Computed values

Task: estimate the LDA result for Ge3SSeTe [Cm].
Answer: calculated lowest direct bandgap 0.356 eV

Q: What does DSH give for Y2WN4 [Fddd]?
A: The calculated lowest direct bandgap is 2.621 eV.

In the lab, GaTe (P63/mmc) shows a smallest direct gap of 1.45 eV (film, optical transmission).
Q: What does LDA give for h-GaTe (remark: doubtful: the gap is so narrow that the bands may be crossed or inverted)?
A: The calculated lowest direct bandgap is 0.249 eV.

Q: What does HSE06 give for Au₂HPS₄ [#1] ((001) in-plane biaxial strain of +1%)?
A: The calculated lowest direct bandgap is 3.224 eV.

Task: estimate the DD-r²SCANH result for AgSiP [#160].
Answer: calculated lowest direct bandgap 1.653 eV

Task: estimate the vdW-DF3-opt1 result for InBPSb [R3m] (-1.5% uniaxial strain along [0001], other dimensions held).
Answer: calculated lowest direct bandgap 0.566 eV

Q: What does BEEF-vdW give for BaCaOTe [#186]?
A: The calculated lowest direct bandgap is 2.412 eV.

Task: estimate the GW (G0W0@r²SCAN) result for ZrSn₂S₃Se₃ [#156] (-0.75% uniaxial strain parallel to [112̄0]).
Answer: calculated lowest direct bandgap 2.100 eV

Q: What does DD-PBE0 give for KTe [#55] ((001) in-plane biaxial strain of -2.4%)?
A: The calculated lowest direct bandgap is 1.835 eV.

Task: estimate the r²SCAN+D3(BJ) result for MgSc₂GeN₄ [#121].
Answer: calculated lowest direct bandgap 3.536 eV

Task: estimate the TPSSh result for Sc₂InAlN₄ [#99] ((001) in-plane biaxial strain of +2.25%).
Answer: calculated lowest direct bandgap 1.146 eV

Q: What does rVV10 give for Zr₃S₂Se₄ [#164] ((0001) in-plane biaxial strain of +1%)?
A: The calculated lowest direct bandgap is 0.683 eV.

Q: What does HSE06 give for Ga2AlB2As5 [R3m]?
A: The calculated lowest direct bandgap is 0.893 eV and the direction-averaged hole mass mh (harmonic mean) is 0.208 m₀.

Experimentally, InP (P63mc) has a band gap of 1.42 eV (nanostructure, 300 K, photoluminescence).
Task: estimate the DSH result for wurtzite InP [#186] (-2.4% biaxial strain parallel to (112̄0), zero out-of-plane strain).
Answer: calculated lowest direct bandgap 1.735 eV

Task: estimate the DD-r²SCANH result for Sr₂RuH₆ [#225].
Answer: calculated lowest direct bandgap 4.710 eV

Task: estimate the HSE06 result for InAlPSb [#17].
Answer: calculated lowest direct bandgap 0.947 eV, direction-averaged hole mass mh (harmonic mean) 0.183 m₀, GH 33.43 GPa, isotropic Young's modulus in the Voigt–Reuss–Hill (VRH) scheme 85.04 GPa, Poisson's ratio (Voigt–Reuss–Hill average) 0.272 and empirical Vickers hardness estimate 5.048 GPa

Task: estimate the HSE06 result for BaCaGa₄O₈ [#44] (under an applied pressure of 15 GPa).
Answer: calculated lowest direct bandgap 5.244 eV

Task: estimate the HSE06 result for ZrSi₂C₃ [#44] (lattice parameters set to TiSi₂C₃ values).
Answer: calculated lowest direct bandgap 1.033 eV

Q: What does HSE06 give for PbZnSe2 [P63mc]?
A: The calculated lowest direct bandgap is 1.930 eV.

Task: estimate the HSE06 result for Na2YBiO4 [P2/m] (at 2.5 GPa).
Answer: calculated lowest direct bandgap 3.440 eV

Q: What does r²SCAN0 give for CdHg₂Zn₂Se₅ [#44]?
A: The calculated lowest direct bandgap is 1.696 eV.

Q: What does r²SCAN give for MgAg₂SiSe₄ [#31]?
A: The calculated lowest direct bandgap is 1.396 eV.

Task: estimate the DSH result for CsKS [R-3m].
Answer: calculated lowest direct bandgap 4.698 eV

Q: What does HSE06 give for BaNbNO₂ [#99]?
A: The calculated lowest direct bandgap is 3.289 eV.

Q: What does OFR2 give for LiY₂AuO₂Te₂ [#115] (+2.4% uniaxial strain parallel to [100])?
A: The calculated lowest direct bandgap is 1.411 eV.

Task: estimate the PBEsol result for Cs₂FeCdC₆N₆ [#225] (under an applied pressure of 2 GPa).
Answer: calculated lowest direct bandgap 4.541 eV

Q: What does DD-RSH-CAM give for Sr₃OSe₂ [#164] (lattice parameters set to Sr₃OS₂ values)?
A: The calculated lowest direct bandgap is 3.981 eV.

Q: What does LDA give for WSCl4 [P-1] (at 0.5 GPa)?
A: The calculated lowest direct bandgap is 1.559 eV.

Q: What does r²SCAN+D4 give for CuCd₂AlS₄ [#82]?
A: The calculated lowest direct bandgap is 1.381 eV.

Task: estimate the HSE06 result for CaMgGe [#129].
Answer: calculated lowest direct bandgap 0.554 eV, GH 38.57 GPa, isotropic Young's modulus in the Voigt–Reuss–Hill (VRH) scheme 91.47 GPa, elastic tensor component C11 110.8 GPa, elastic tensor component C12 6.93 GPa and elastic tensor component C13 27.93 GPa

Q: What does HSE06 give for ZnSiPSb [Cc] (+1.5% biaxial strain in the (001) plane, other dimensions held)?
A: The calculated lowest direct bandgap is 1.432 eV.

Measurements on Ga3AlN4 (alloy, P63mc) find a band gap of 3.95 eV (film, 106 nm, 300 K, spectroscopic ellipsometry).
Task: estimate the PBEsol+D3(BJ) result for Ga₃AlN₄ [#38] (+3% uniaxial strain parallel to [001]).
Answer: calculated lowest direct bandgap 2.134 eV